GGA-PBEsol run on LiI in Fm-3m, +2% uniaxial strain along [001], other dimensions held (remark: without LO-TO splitting) finished: highest-frequency Γ mode without LO–TO splitting = 166 1/cm [experiment: LiI (Fm-3m): highest zone-centre phonon = 144 cm⁻¹ (film, far-infrared transmission)]
GGA-PBEsol run on L12 ScGa3 in Pm-3m finished: N(E) within ~0.2 eV of EF = 0.432 states/eV per atom, Hill shear modulus = 44.02 GPa, aggregate Young's modulus Y (VRH) = 112.2 GPa, elastic constant C11 = 146.6 GPa, elastic constant C12 = 51.37 GPa, elastic constant C44 = 41.77 GPa
DFT-LDA run on WCo2Ag intermetallic in #123, on the lattice of TaCo2Ag finished: theoretical bandgap = 0.00 eV
GGA-PBEsol run on CsCl-type SiRu in Pm-3m finished: crystallographic density Dx = 8.695 g/cm^3, average nearest-neighbor distance ⟨dNN⟩ = 2.521 angstrom, cell length a = 2.911 angstrom, mean Si-site bond distance (CN = 8) = 2.521 angstrom [experiment: density = 8.5 g/cm³ (β, B2), a = 2.909 Å (CsCl type)]
GGA-PBEsol run on rhombohedral YOF in R-3m finished: V/N = 12.9 Å^3/atom [experiment: volume = 13.10 Å³/atom (diffraction)]
GFN1-xTB (tight binding) run on wurtzite BP (remark: doubtful) finished: me* = 0.55 mₑ [experiment: BP (zincblende, F-43m): electron mass = 0.67 m_e (300 K)]
GGA-PBEsol run on vacancy-ordered double perovskite Rb2SnCl6, at 0.5 GPa (remark: without LO-TO splitting) finished: highest-frequency Γ mode without LO–TO splitting = 305 1/cm [experiment: Rb2SnCl6 (Fm-3m) at ambient pressure: highest zone-centre phonon = 318.2 cm⁻¹ (single crystal, 295 K, Raman)]
GFN1-xTB (tight binding) run on B3 BeTe, +2.25% biaxial strain in the (001) plane, other dimensions held finished: elastic strain energy = 13.19 meV per atom, mean in-plane stress (negative in compression) = 4.177 GPa
GGA-PBEsol run on tungsten molybdenum nitride (WMoN) in #109 finished: N(E) within ~0.2 eV of EF = 0.635 states/eV per atom, unscreened plasma energy averaged over polarisation directions = 5.277 eV, intraband plasma energy for polarisation parallel to the basal plane = 5.415 eV, free-carrier plasma energy in the c direction = 4.988 eV, ρ0λ averaged over transport directions = 8.346 10⁻¹⁶ Ω m², ρ0λ within the basal plane = 7.968 10⁻¹⁶ Ω m²
BLYP run on C54-TiSi2 finished: N(E) within ~0.2 eV of EF = 0.390 states/eV per atom
GGA-PBEsol run on rhombohedral GeSe finished: bulk modulus B0 = 49 GPa [experiment: GeSe (Pnma): bulk modulus = 37.9 GPa]
GGA-PBEsol run on cubic BaF2, +1.2% uniaxial strain along [001] finished: elastic strain energy = 0.537 meV per atom, uniaxial stress (tension positive) = 0.798 GPa
PET-MAD-S 1.6 (machine-learned potential) run on beryllium zinc sulfide (BeZnS2) in #160, +1.5% uniaxial strain along [0001] finished: average lattice thermal conductivity at 300 K = 27.62 W m-1 K-1, 300 K lattice thermal conductivity (LTC) transverse to the c axis = 29.80 W m-1 K-1, lattice thermal conductivity parallel to c (300 K) = 23.27 W m-1 K-1, lattice thermal conductivity (κxx + κyy + κzz)/3 at 300 K with one isotope per element = 29.77 W m-1 K-1
GGA-PBE run on rock-salt KCl in Fm-3m finished: Hill shear modulus = 9.26 GPa, aggregate Young's modulus Y (VRH) = 23.40 GPa, elastic constant C11 = 36.76 GPa, elastic constant C12 = 6.34 GPa, elastic constant C44 = 6.56 GPa, largest normal-mode wavenumber at the simulation cell's Brillouin-zone center = 137.7 1/cm [experiment: shear modulus = 9.4 GPa (295 K, Voigt-Reuss-Hill average of measured elastic constants), Young's modulus = 24.25 GPa (NaCl structure, polycrystal, 298 K, Voigt-Reuss-Hill average of single-crystal constants, from single-crystal elastic constants), C11 = 40.3 GPa (300 K), C12 = 6.6 GPa (single crystal, 300 K, adiabatic), C44 = 6.25 GPa (rocksalt)]
GW (G₀W₀@PBE) run on rock-salt BaS finished: theoretical bandgap = 3.45 eV [experiment: band gap = 3.81 eV (NaCl type, single crystal, 2 K, indirect, X conduction band to Γ valence band)]
rev-vdW-DF2 run on AlB2-type NbB2, +1% uniaxial strain along [0001], other dimensions held finished: N(E) within ~0.2 eV of EF = 0.356 states/eV per atom, mean carrier speed at the Fermi energy = 8.080 10⁵ m/s, elastic strain energy = 1.275 meV per atom, uniaxial stress (tension positive) = 4.108 GPa
r²SCAN run on cadmium cobalt germanide (CdCo2Ge) in #225 finished: total magnetic moment per atom = 0.42 μ_B/atom
EAM (force field) run on bcc Nb, at 3 GPa finished: V/N = 17.8 Å^3/atom [experiment: Nb (Im-3m) at ambient pressure: volume = 18.56 Å³/atom (diffraction)]
GW (G₀W₀@PBE) run on gallium aluminum nitride (Ga2AlN3) in #156, +3% biaxial strain in the (0001) plane finished: theoretical bandgap = 3.06 eV [experiment: Ga2AlN3 (alloy, P63mc): band gap = 4.09 eV (film, photoluminescence peak)]
PBE+D3(BJ) run on B32 LiCd finished: V/N = 17.8 Å^3/atom
PET-OMAD-S (machine-learned potential) run on Mg3NF3 in #221, +2.4% biaxial strain in the (111) plane finished: lowest zone-center optical phonon frequency (negative if imaginary) = 179.6 1/cm, average lattice thermal conductivity at 300 K = 14.21 W m-1 K-1, 300 K lattice thermal conductivity (LTC) transverse to the c axis = 14.18 W m-1 K-1, lattice thermal conductivity parallel to c (300 K) = 14.28 W m-1 K-1, lattice thermal conductivity (κxx + κyy + κzz)/3 at 300 K with one isotope per element = 14.46 W m-1 K-1
GFN1-xTB (tight binding) run on B2NP in #8, +0.75% uniaxial strain along [010] finished: elastic strain energy = 0.800 meV per atom, uniaxial stress (tension positive) = 3.517 GPa
HSE06@PBE run on zinc-blende BeS in #216 finished: theoretical bandgap = 4.06 eV [experiment: band gap = 5.5 eV]
GGA-PBEsol run on ordered KMgSb0.25P0.75 in #107 finished: V/N = 26.4 Å^3/atom
PBE0@PBE run on antifluorite Na2O finished: theoretical min. direct gap = 4.184 eV
DFT-LDA run on hexagonal La2O2S in P-3m1, +4.5% biaxial strain in the (0001) plane (remark: doubtful) finished: hole effective mass (harmonic mean over directions) = 1.706 mₑ
GGA-PBEsol run on Ba3Al3SiGe2H3 in #146 finished: static dielectric constant ε0 = 20.2
GGA-PBEsol run on GaBP2 in #115, +3% biaxial strain in the (001) plane finished: V/N = 16.1 Å^3/atom
HSE06@PBE run on magnesium zinc selenide (MgZn2Se3) in #119 finished: theoretical bandgap = 2.68 eV
GGA-PBEsol run on Föppl-structure LiO finished: theoretical bandgap = 2.11 eV [experiment: optical gap = 3.0 eV (powder, 295 K, UV/Vis diffuse reflectance)]
GGA-PBEsol run on LiScS2 in R-3m, +2.25% uniaxial strain along [1-100] finished: Hill shear modulus = 38.64 GPa, aggregate Young's modulus Y (VRH) = 94.42 GPa, elastic strain energy = 3.246 meV per atom, uniaxial stress (tension positive) = 2.722 GPa, ν (Hill average) = 0.222
GFN1-xTB (tight binding) run on graphite (C) in P63/mmc finished: V/N = 8.5 Å^3/atom [experiment: volume = 8.82 Å³/atom (diffraction)]